Q: What does MACE-MPA-0 (machine-learned potential) give for ZrTiPbO2 (space group Cmcm)?
A: The V/N is 15.4 A^3/atom.

Task: estimate the WC result for Mg3ZnO4 (space group Pmm2) (+1.5% isotropic strain within the (001) plane).
Answer: V/N 11.4 A^3/atom

Q: What does PET-OMAD-S (machine-learned potential) give for Nb2V3Al (space group R-3m)?
A: The V/N is 14.9 A^3/atom.

Task: estimate the PBEsol result for AcZn2PN4 (space group I-42m).
Answer: V/N 12.3 A^3/atom

Task: estimate the rMS-RPBEl result for wurtzite aluminum nitride.
Answer: V/N 10.6 A^3/atom
As measured, it has a volume of 10.43 Å³/atom (diffraction).

Q: What does HSE06 give for YAuTe2 (space group R-3m)?
A: The V/N is 37.4 A^3/atom.

Q: What does PBEsol give for RhCu4Al3 (space group P3m1)?
A: The V/N is 13.1 A^3/atom.

Q: What does r2SCAN+D3(BJ) give for Sb4Se4TeS (space group P2/m)?
A: The V/N is 27.5 A^3/atom.

Task: estimate the r2SCAN+SOC result for Nb3As (space group Pm-3n).
Answer: V/N 16.8 A^3/atom
Experimentally, Nb3As (P42/n) has a volume of 17.22 Å³/atom (diffraction).

Q: What does r2SCAN give for Li2NbPO6 (space group R-3)?
A: The V/N is 8.9 A^3/atom.

Task: estimate the r2SCAN+rVV10 result for BaCa2LaCu (space group P4/mmm).
Answer: V/N 38.9 A^3/atom

Task: estimate the r2SCAN result for Cs2Be2PAs (space group P-6m2).
Answer: V/N 25.5 A^3/atom

Q: What does r2SCAN+D3(BJ)-ATM give for Ba2BiNbO6 (space group R-3) (-2% isotropic strain within the (0001) plane)?
A: The V/N is 15.4 A^3/atom.

Task: estimate the PBEsol result for Cs4AuCuAs2 (space group C2/m) (uniaxially strained by -1.5% along [100]).
Answer: V/N 33.9 A^3/atom

Q: What does r2SCAN give for Y2RuSi2 (space group P4/mbm)?
A: The V/N is 19.1 A^3/atom.

Q: What does r2SCAN+SOC give for HfSnO4 (space group C2/c)?
A: The V/N is 11.3 A^3/atom.

Task: estimate the rev-vdW-DF2 result for gallium(II) sulfide (space group R-3m) (uniaxially strained by -2% along [11-20]).
Answer: V/N 21.7 A^3/atom
When unstrained GaS (P63/mmc) is measured, the volume is 21.57 Å³/atom (diffraction).

Task: estimate the HSE06 result for Rb3LuCl6 (space group R-3).
Answer: V/N 35.6 A^3/atom

Q: What does PBEsol give for WRu (space group P-1) (remark: doubtful: it relaxed to a cell whose proportions differ from the given one's by over 8%)?
A: The V/N is 14.5 A^3/atom.

Task: estimate the r2SCAN+rVV10 result for CaMoB4 (space group P6/mmm).
Answer: V/N 10.0 A^3/atom

Q: What does SevenNet-0 (machine-learned potential) give for W3V2C5 (space group P-6m2)?
A: The V/N is 10.1 A^3/atom.

Task: estimate the PBEsol result for Mn5Ga (space group Cmmm).
Answer: V/N 11.1 A^3/atom

Task: estimate the r2SCAN+D4 result for In3Al2AsSb4 (space group R3m) (-1.5% isotropic strain within the (0001) plane).
Answer: V/N 30.5 A^3/atom

Q: What does r2SCAN give for K2PtF4Cl2 (space group I4/mmm)?
A: The V/N is 19.2 A^3/atom.

Task: estimate the TM result for titanium dioxide(B) (space group C2/m) (uniaxially strained by +0.5% along [010]).
Answer: V/N 12.1 A^3/atom
Experimentally, unstrained TiO2 (P42/mnm) has a volume of 10.38 Å³/atom (diffraction).

Q: What does PBEsol give for Hf2RhAu (space group P4/mmm)?
A: The V/N is 17.9 A^3/atom.

Task: estimate the rMS-RPBEl result for NbMo2 (space group P4/mmm).
Answer: V/N 16.3 A^3/atom

Q: What does r2SCAN+D3(BJ) give for CuAlCOCl4 (space group P-1)?
A: The V/N is 22.9 A^3/atom.
Experiment gives it a volume of 24.41 Å³/atom (298 K, diffraction).

Task: estimate the PBEsol result for MgZnS2 (space group P-4m2).
Answer: V/N 20.8 A^3/atom

Q: What does HSE06 give for W2Nb (space group Cmcm) (+2.4% isotropic strain within the (100) plane)?
A: The V/N is 16.9 A^3/atom.

Task: estimate the r2SCAN result for β-tin nitride.
Answer: V/N 16.6 A^3/atom

Task: estimate the r2SCAN+rVV10 result for BaCuAgO2 (space group C2/c).
Answer: V/N 17.1 A^3/atom